Simulation summary

* Mg4AuGe (P4/mmm): r²SCAN V/N 22 Å³/atom
* La2IrAgC (P4/mmm): r²SCAN elastic modulus c11 167 GPa, elastic modulus c12 41.9 GPa, elastic modulus c13 45.5 GPa, elastic modulus c33 368 GPa, elastic modulus c44 24.3 GPa, elastic modulus c66 26.6 GPa
* Au₂Sr₅N₂ (C2/m, #12): HSE calculated band-gap energy (incl. SOC) 0.00 eV
* V₂YBa₂F₁₁ (P3₂, #145): r²SCAN+U E_form -3.8 eV per atom
* GaIrS3 (P21/m): r²SCAN+rVV10 conduction-band effective mass along b 0.60 m_e, electron effective mass at 3° from the normal to the bc plane 1.6 m_e, electron mass 3° off the c-axis 2.9 m_e
* Cu3SbSe4 (Pmn21): r²SCAN V/N 23 Å³/atom; vs measured: Cu3SbSe4 (I-42m): volume = 22.59 Å³/atom (diffraction)
* FeMnNpU (F4̄3m, #216), 237Np Mössbauer spectroscopy: r²SCAN Np isomer shift relative to NpAl₂ -24 mm/s, signed quadrupole coupling constant (QCC) of Np 0.00 mm/s
* C₁₆H₃₂CoN₂O₁₆P₄ (P1̄, #2): r²SCAN+rVV10 V_zz(N) 2.34 ×10²¹ V/m², EFG asymmetry (N) 0.17, magnitude of C_Q(N) 1.16 MHz, highest ν_NQR(N) 0.919 MHz, V_zz(Co) 10.1 ×10²¹ V/m², EFG asymmetry (Co) 0.52
* KBiBeF6 (P21/m): HSE calculated E_g (direct) 7.04 eV, calculated band-gap energy (incl. SOC) 5.88 eV, calculated lowest direct energy gap with spin–orbit effects 5.94 eV
* PbNaRb₃O₄ (P2₁/c, #14): r²SCAN m_h* along b 15 m_e, effective mass of holes in the a direction 18 m_e, out-of-plane hole effective mass (⊥ ab) 31 m_e
* BiNi₂Ho₅ (I4/mcm, #140): r²SCAN hyperbolic bandwidth 0.00 eV, mean imaginary part of the interband dielectric function from 800 to 2500 nm 36
* K3BiPu2Se6 (C2/m): r²SCAN+rVV10 number of 3p electrons per potassium atom in filled states 6.0, K 3p-band center vs. VBM (occupied states) -14.00 eV, number of 6s electrons per bismuth atom in filled states 2.0, Bi 6s-band center vs. VBM (occupied states) -10.46 eV, number of 6p electrons per bismuth atom in filled states 2.2, number of 6d electrons per plutonium atom in filled states 2.0
* Pt₂Pd₈Ir (C2/m, #12): r²SCAN plasma energy 4.62 eV, square root of the mean-square Fermi velocity 2.98 ×10⁵ m/s, product of electrical resistivity ρ and carrier mean free path λ 8.58 ×10⁻¹⁶ Ω m², lowest free-carrier plasma energy 4.34 eV, max. plasma freq. 4.94 eV, electrical resistivity times electron mean free path (ρ·λ) for transport along the best axis 7.62 ×10⁻¹⁶ Ω m²
* ZnSrCl₄ (I4₁/a, #88): r²SCAN+rVV10 elastic modulus c16 4.4 GPa
* Ga₂Pd₈B (C2/m, #12): r²SCAN number of 2p electrons per boron atom in filled states 2.2, centroid of the occupied B 2p PDOS (E_F = 0) -4.45 eV
* InMgBa₂ (Cmcm, #63): r²SCAN (remark: metallic, and in good metals electrons carry most of the heat) B/G ratio 1.70, longitudinal wave speed c_L 3.00 km/s, shear sound velocity 1.72 km/s, Debye sound velocity v_D 1.91 km/s, T_Debye 168 K, κ_min 0.31 W/m·K